DFT results

[HSE06@PBE] Ga2BAl3N6 [P31m], biaxial ε∥ = -1%, (0001) plane: calculated band gap = 4.9 eV
[DFT (PBE)] Ti2N [I41/amd], on the lattice of Mo2N: calculated band gap = 0.0 eV
[HSE06@PBE] Ga2TeSe [R3m]: calculated band gap = 1.0 eV [experimental value: GaTe0.5Se0.5 (alloy, monoclinic, C2/m): band gap 1.8 eV (nanostructure, photoluminescence)]
[DFT (PBE)] Hf2Nb2CrN5 [I4/mmm], biaxial ε∥ = -1.2%, (001) plane: calculated band gap = 0.0 eV